Computed values

SCAN predicts that the neutral Cd_Hg defect (next to 3 S and 1 Te) in Hg2Cd2S3Te in Pm (32-atom cell, from the pure elements) (remark: doubtful: it includes the strain energy of another functional's geometry) has a formation enthalpy of -1.1 eV.

PET-OMAD-S (machine-learned potential) gives HfZrPt2GaBi in I-4 a bulk modulus B_0 of 137 GPa.

r²SCAN gives a neutral Ti-on-Mo antisite in Ti5MoCu2 in I4/mmm (32-atom cell) (remark: doubtful: the result may have an error that comes from the set-up or the analysis) an average nearest-neighbor outward relaxation at the defect site of 0.033 Å.

r²SCAN gives body-centered cubic vanadium(111) surface (16.2 Å film) a calculated band gap E_g of 0.0 eV. Measurements on bulk V (Im-3m) find a band gap of 0 eV (a metal, no gap).

r²SCAN gives NiTa6Ge2 in P-62m an average volume per atom of 16 Å³ per atom.

WC predicts that the (110) surface of V3Mo2Rh in P4/mmm (6.4 Å film) (remark: doubtful: it includes the strain energy of another functional's geometry) has a specific surface energy of 2.8 J/m2.

PBEsol predicts that In5MnLa in P4/mmm has an electronic density of states near the Fermi level (within about 0.4 eV) of 0.612 states/eV per atom, a spin polarisation in the vicinity of the Fermi level of -28.09 % and a largest on-site spin moment of 3.084 μB.

rVV10 predicts that a (0001) slab of Rh (rhodium) in R-3m (19.6 Å film) has an electronic density of states near the Fermi level (within about 0.2 eV) of 1.670 states/eV per atom.

r2SCAN+SOC predicts that MoNbTi6C4 in R3m has an electronic density of states near the Fermi level (within about 0.4 eV) of 0.684 states/eV per atom.

r2SCAN+SOC predicts that Ru2TaGe(100) surface in I4/mmm (10.3 Å film) has a specific surface energy of 2.4 J/m2.

vdW-DF predicts that PdIrSi2(110) surface in Pmc2_1 (9.0 Å film) (remark: doubtful: it includes the strain energy of another functional's geometry) has a specific surface energy of 1.6 J/m2.

BLYP gives GaYF6(001) surface in Fm-3m (8.1 Å film) a calculated min. direct gap of 5.391 eV.

LDA gives TiWSi2(100) surface in Pmn2_1 (7.9 Å film) (remark: doubtful: it includes the strain energy of another functional's geometry) a specific surface energy of 2.3 J/m2.

GFN1-xTB (tight binding) gives the Te_Se defect (site 8 of 8) in MoW2TaSe8 in Cm (6.25% Te) (remark: doubtful: the cells may differ in a second way, such as a distortion that only some of them made, so their differences needn't come from the stated change) an electronic density of states near the Fermi level (within about 0.4 eV) of 0.276 states/eV per atom.

r²SCAN gives the Pd_Zr defect (12-fold site) in Zr5Te4 in I4/m (1 in 15) a unit cell dimension a of 10.84 Å, a unit-cell edge length c of 3.845 Å, an average distance from the dopant site to its 12 nearest neighbors of 3.112 Å and a volume change per atom of -1.276 %.

r2SCAN+rVV10 predicts that rocksalt tantalum carbide(001) surface in Fm-3m (6.7 Å film) has a work function of 3.5 eV. In the lab, it shows a work function of 4.3 eV ((001) face, experiment quoted from Aizawa).